* B2 CoAl in Pm-3m, +0.8% biaxial strain in the (001) plane: DFT-PBEsol ab-plane electron-phonon resistivity at room temperature 3.940 μΩ-cm, phonon-limited resistivity along the c axis at room temperature 4.078 μΩ-cm, electron-phonon coupling constant λ 0.066, mean free path of electrons at room temperature 61.25 nm [measured: unstrained CoAl (Pm-3m): resistivity 14 μΩ cm (295 K)]
* hexagonal diyttrium dioxide sulfide: HSE06@PBE theoretical E_g (direct) 4.444 eV
* otavite (cadmium(II) carbonate), -0.75% [0001] uniaxial strain: DFT-PBEsol strain-induced change in total energy 0.141 meV per atom, uniaxial tensile stress (negative in compression) -0.481 GPa
* rock-salt LaTe in Fm-3m: WC average DOS within approximately ±0.2 eV of the Fermi level 0.694 states/eV per atom, average electron speed at the Fermi level 6.371 10⁵ m/s
* GaInN2 in R-3m: PET-OMat-S (machine-learned potential) average volume per atom 11 Å³/atom
* cubic palladium in Fm-3m: DFT-PBEsol average volume per atom 15 Å³/atom [measured: volume 14.71 Å³/atom (diffraction)]
* trigonal Ir2CuAl in P3m1: PET-OMat-S (machine-learned potential) minimum optical phonon frequency ω_min at the Γ point (imaginary modes negative) 81.77 cm⁻¹
* fluorite-type AuIn2, -2% (001) biaxial strain: PW91 average DOS within approximately ±0.2 eV of the Fermi level 0.334 states/eV per atom, average electron speed at the Fermi level 11.71 10⁵ m/s
* cubic Na5Li3Te4 in P-43m: DFT-PBEsol hole effective mass (harmonic mean over directions) 0.580 m0, VRH shear modulus G 10.48 GPa, Hill Young's modulus E_H 27.17 GPa, highest Γ-point phonon frequency of the simulation cell 274.8 cm⁻¹, formation energy referenced to the Fm-3m phases of Li2Te and Na2Te 41.70 meV per atom, Poisson's ratio from the Hill-averaged bulk and shear moduli 0.297
* rhombohedral ZnCdC2O6 in R-3: PET-OMAD-S (machine-learned potential) VRH shear modulus G 43.12 GPa, Hill Young's modulus E_H 114.9 GPa, highest Γ-point phonon frequency of the simulation cell 1383 cm⁻¹, formation energy referenced to the R-3c phases of CdCO3 and ZnCO3 -0.529 meV per atom, Poisson's ratio from the Hill-averaged bulk and shear moduli 0.332, aggregate compressional wave velocity V_P 5.981 km s⁻¹
* hexagonal molybdenum diboride in P6/mmm, in the unit cell of VB2: optB86b-vdW average DOS within approximately ±0.2 eV of the Fermi level 0.409 states/eV per atom, average electron speed at the Fermi level 7.385 10⁵ m/s, direction-averaged ω_p 9.048 eV, ω_p (basal plane) 8.573 eV, ħω_p,c 9.930 eV, directionally averaged resistivity–mean free path product 4.873 10⁻¹⁶ Ω m²
* zinc-blende CdS in F-43m: DFT-r2SCAN (remark: doubtful: it includes the strain energy of another functional's geometry) total energy per atom referenced to the wurtzite (B4) structure 2.27 meV per atom
* zincblende boron nitride, P = 4 GPa: DFT-PBEsol c44 467.3 GPa, Poisson's ratio from the Hill-averaged bulk and shear moduli 0.129, aggregate compressional wave velocity V_P 16.17 km s⁻¹, polycrystalline transverse sound velocity 10.56 km s⁻¹, Debye temperature from elastic constants 1916 K [measured: BN (F-43m) at ambient pressure: C44 480 GPa, Debye temperature 1860 K (calorimetric, T→0 limit from published cryogenic heat capacities); BN (cubic, F-43m) at ambient pressure: Poisson's ratio 0.15; BN (zinc blende, F-43m) at ambient pressure: longitudinal speed of sound 16000 m/s (orientational average, inelastic X-ray scattering), transverse speed of sound 10780 m/s (average calculated from measured elastic moduli)]
* half-Heusler TiPtGe in F-43m: PET-OMAD-S (machine-learned potential) average volume per atom 17 Å³/atom
* SnGe4Si in I-4m2: DFT-PBEsol formation energy per atom 0.0 eV per atom
* cubic TaW2Nb in F-43m: PET-OMAD-S (machine-learned potential) incompressibility 226 GPa
* cubic lanthanum hexaboride in Pm-3m, P = 5 GPa: DFT-PBEsol average DOS within approximately ±0.2 eV of the Fermi level 0.124 states/eV per atom
* tetragonal ZrRuPtSi2 in I-4m2: DFT-PBEsol formation energy per atom -0.9 eV per atom
* TaRhCoAl in P4mm: WC average DOS within approximately ±0.2 eV of the Fermi level 0.634 states/eV per atom, average electron speed at the Fermi level 4.264 10⁵ m/s
* ZrTi2C3 in P-3m1: DFT-r2SCAN average DOS within approximately ±0.2 eV of the Fermi level 0.133 states/eV per atom, direction-averaged ω_p 3.658 eV, ω_p (basal plane) 3.604 eV, ħω_p,c 3.765 eV, directionally averaged resistivity–mean free path product 25.14 10⁻¹⁶ Ω m², basal-plane ρλ 26.30 10⁻¹⁶ Ω m²
* BaZn2P2 in I4/mmm: PET-OMAD-S (machine-learned potential) c44 28.95 GPa, Poisson's ratio from the Hill-averaged bulk and shear moduli 0.257, aggregate compressional wave velocity V_P 4.411 km s⁻¹, polycrystalline transverse sound velocity 2.521 km s⁻¹, Debye temperature from elastic constants 304.7 K
* ZnO in F-43m: DFT-PBEsol VRH shear modulus G 38.80 GPa, Hill Young's modulus E_H 106.8 GPa, c11 169.2 GPa, c12 132.4 GPa, c44 63.60 GPa, highest Γ-point phonon frequency of the simulation cell 528.9 cm⁻¹ [measured: ZnO (P63mc): shear modulus 45.6 GPa (ceramic, pore-free), Young's modulus 125 GPa (polycrystal, 298 K)]
* trigonal trimagnesium diantimonide: DFT (LDA) (remark: doubtful: the gap is so narrow that the bands may be crossed or inverted) theoretical bandgap energy 0.1 eV [measured: band gap 0.82 eV (0 K)]
* hexagonal LiIr in P-6m2: DFT (LDA) (remark: doubtful) average electron speed at the Fermi level 5.140 10⁵ m/s